DFT results

| compound | symmetry | system | theory | remark | cell volume per atom [A^3/atom] | lab value |
|---|---|---|---|---|---|---|
| orthorhombic ordered AlP<sub>0.5</sub>Sb<sub>0.5</sub> | Pmc2<sub>1</sub> | - | GGA-PBEsol | - | 24.4 | - |
| tetragonal BaMgO<sub>2</sub> | P4/nmm | - | r²SCAN | - | 15.0 | - |
| tetragonal Ti<sub>5</sub>W<sub>3</sub> | P4/mmm | - | r²SCAN | - | 16.4 | - |
| orthorhombic La<sub>2</sub>PtGe | Amm2 | - | optB88-vdW | - | 26.5 | - |
| Sr2Mn2SnGe | Imma | - | r²SCAN | not the ground state; doubtful | 26.8 | - |
| orthorhombic Sc<sub>3</sub>HfAl<sub>2</sub>Rh<sub>6</sub> | Immm | - | r²SCAN | - | 15.5 | - |
| trigonal Eu<sub>2</sub>O<sub>2</sub>Se | P-3m1 | - | SevenNet-l3i5 (machine-learned potential) | - | 19.4 | - |
| RbK4AuSb2 | R-3m | - | GGA-PBEsol | - | 36.4 | - |
| tetragonal germanium diselenide (GeSe<sub>2</sub>) | I4<sub>1</sub>/amd | - | vdW-DF3-opt1 | - | 21.4 | - |
| HfTaN2 | I41/amd | - | GGA-PBEsol | - | 10.9 | - |
| rhombohedral NiCuAl<sub>2</sub> | R3m | - | HSE | - | 13.4 | - |
| L12 TiPd3 | Pm-3m | +2% biaxial strain in the (001) plane | MEAM (force field) | - | 15.0 | unstrained TiPd3 (Pm-3m): volume = 13.94 Å³/atom (diffraction) |
| tetragonal Hf<sub>5</sub>BN<sub>4</sub> | I4/m | at a pressure of 1.5 GPa | r²SCAN | - | 12.0 | - |
| TaS2H | R3m | - | MACE-MPA-0+D3(BJ) (machine-learned potential) | - | 14.9 | - |
| Zr2PdSb3 | P-4m2 | -1.5% biaxial strain in the (001) plane | GGA-PBEsol | - | 21.5 | - |
| hexagonal Y<sub>3</sub>PtGa<sub>3</sub>Si<sub>2</sub> | P-62m | - | SevenNet-0 (machine-learned potential) | - | 19.6 | - |
| In5AlSb6 | Pmm2 | - | r²SCAN | - | 34.2 | - |
| Li2HgPbO4 | I-42m | - | HSE | - | 13.5 | - |
| hexagonal ordered In<sub>0.5</sub>Al<sub>0.5</sub>O | P6<sub>3</sub>/mmc | - | r²SCAN | - | 11.7 | - |
| orthorhombic ordered Ba<sub>0.75</sub>Ca<sub>0.25</sub>Te | Cmmm | - | GGA-PBEsol | - | 39.2 | - |
| chalcopyrite silver gallium telluride | - | uniaxial strain ∥ [110]: -2.25% | HSE | - | 30.6 | unstrained AgGaTe2 (I-42d): volume = 29.51 Å³/atom (diffraction) |
| Na3Sr3Zn3Bi2As | Imm2 | - | GGA-PBEsol | - | 27.0 | - |
| rhombohedral ordered GeS<sub>0.8</sub>Se<sub>0.2</sub> | R-3m | - | DFT-LDA | - | 19.0 | - |
| tetragonal PbSiO<sub>4</sub> | I-4 | - | GGA-PBEsol | - | 18.1 | - |